DFT results

Calculations on monoclinic Sn2Mo2S5Se3 [Cm, No. 8] with r2SCAN+D3(BJ)-ATM yield a volume of 22 Å³/atom.
With DFT (r2SCAN), we obtain for orthorhombic Sc4Ag2MgCu [Amm2, No. 38] a volume of 20 Å³/atom.
With DFT (PBEsol), we obtain for tetragonal Cu4ZrS4 [I-42m, No. 121] a volume of 18 Å³/atom.
Calculations on tetragonal TiW2Mn [P4/nmm, No. 129] with MACE-MPA-0 (machine-learned potential) yield a volume of 15 Å³/atom.
Calculations on Hf2CuAgGe4 [P-4m2] with PET-OMAD-S (machine-learned potential) yield a volume of 17 Å³/atom.
With MACE-MPA-0 (machine-learned potential), we obtain for Y3GaSe2 [Immm] a volume of 25 Å³/atom.
Calculations on orthorhombic Li4TeSeO8 [P222_1, No. 17] with DFT (PBEsol) yield a volume of 10 Å³/atom.
With DFT (PBEsol), we obtain for Ta3Fe [Pm-3n] a volume of 16 Å³/atom.
Calculations on monoclinic CuCdGaS3 [Cm, No. 8] with HSEsol yield a volume of 20 Å³/atom.
With DFT (PBEsol), we obtain for monoclinic SrNi2F6 [C2/m, No. 12] a volume of 14 Å³/atom.
Calculations on monoclinic PbSiGe16C2 [Pm, No. 6] with PET-MAD-S 1.6 (machine-learned potential) yield a volume of 21 Å³/atom.
With DFT (PBEsol), we obtain for hexagonal ScRhGe [P-62m, No. 189] a volume of 16 Å³/atom.
With WC, we obtain for rhombohedral ZnInPSe [R3m, No. 160] a volume of 24 Å³/atom.
With DFT (PBEsol), we obtain for Ba2PdGa2 [C2/m] a volume of 28 Å³/atom.
Calculations on orthorhombic Mg2ZnO3 [Ama2, No. 40] with DFT (LDA) yield a volume of 14 Å³/atom.
Calculations on orthorhombic Ti3Ge [Cmcm, No. 63] with DFT (r2SCAN) yield a volume of 16 Å³/atom.
Calculations on monoclinic Ba2SrCaSeS3 [Pm, No. 6] with DFT (r2SCAN) yield a volume of 30 Å³/atom.
With DFT (r2SCAN), we obtain for cubic perovskite barium metastannate a volume of 14 Å³/atom. As measured, it has a volume of 13.87 Å³/atom (diffraction).
With DFT (PBEsol), we obtain for RhAuCu2 [P4/mmm] a volume of 14 Å³/atom.
With hybrid DFT (HSE06), we obtain for tetragonal sodium tetrahydroaluminate a volume of 11 Å³/atom. Experimentally, it has a volume of 11.92 Å³/atom (diffraction).
With DFT (r2SCAN), we obtain for hexagonal Co3PtNi3 [P6_3/m, No. 176] a volume of 11 Å³/atom.
Calculations on monoclinic AlIn3O6 [Cm, No. 8] with MACE-MPA-0 (machine-learned potential) yield a volume of 13 Å³/atom.
Calculations on monoclinic SrRh2Bi2 [P2_1/m, No. 11] with PET-OMat-S (machine-learned potential) yield a volume of 25 Å³/atom.
Calculations on BaSr2Si3O9 [R3m] with SevenNet-l3i5+D3(BJ) (machine-learned potential) yield a volume of 11 Å³/atom.